Calculated properties

compound; space group; system; method; remark; top optical phonon [cm-1]; experimental value
tetragonal HfZr7N8; I4/mmm, no. 139; -; PET-OMat-S (machine-learned potential); without LO-TO splitting; 475; -
InSn; Pm-3m; -; GGA-PBEsol; without LO-TO splitting; 90; -
α-Li2O; -; under biaxial strain of +1% in the (111) plane; rigid-ion Morse (force field); without LO-TO splitting; 559; unstrained Li2O (antifluorite, Fm-3m): highest zone-centre phonon = 520 cm⁻¹ (powder, Raman spectroscopy)
chalcopyrite MgSiAs2; -; -; GGA-PBE; without LO-TO splitting; 377; -
alpha-Sr3P2O8; R-3m, no. 166; under biaxial strain of +1.6% in the (0001) plane; LDA; without LO-TO splitting; 1052; unstrained Sr3P2O8 (R-3m): highest zone-centre phonon = 1071 cm⁻¹ (powder, Raman)
rhombohedral TiCuAl2; R3m, no. 160; -; PET-OMat-S (machine-learned potential); without LO-TO splitting; 334; -
wurtzite GaN; P63mc; +1.5% biaxial strain in the (11-20) plane; GFN1-xTB (tight binding); without LO-TO splitting; 442; unstrained GaN (P63mc): highest zone-centre phonon = 692 cm⁻¹ (300 K, inelastic x-ray scattering)
trigonal Ga5ScN6; P3m1, no. 156; -; GGA-PBE; without LO-TO splitting; 700; -
tetragonal Hf3NbS8; I-42m, no. 121; -; SevenNet-l3i5 (machine-learned potential); without LO-TO splitting; 379; -
rhombohedral In4Al4P4Sb3As; R3m, no. 160; -; PET-MAD-S 1.6 (machine-learned potential); without LO-TO splitting; 414; -
Zn2HgSeTe2; P3m1; -; SevenNet-0 (machine-learned potential); without LO-TO splitting; 174; -
cubic PtGeAs; F-43m, no. 216; -; r²SCAN; without LO-TO splitting; 159; -
rhombohedral GaAlN2; R-3m, no. 166; -; r²SCAN; without LO-TO splitting; 785; -
hcp Ag; P63/mmc; -; LDA; without LO-TO splitting; 188; -
La4Ga2N5; C2/m; -; PET-OMat-S (machine-learned potential); without LO-TO splitting; 672; -
tetragonal NaCa2LaTi4O12; P-42m, no. 111; -; GGA-PBE; without LO-TO splitting; 800; -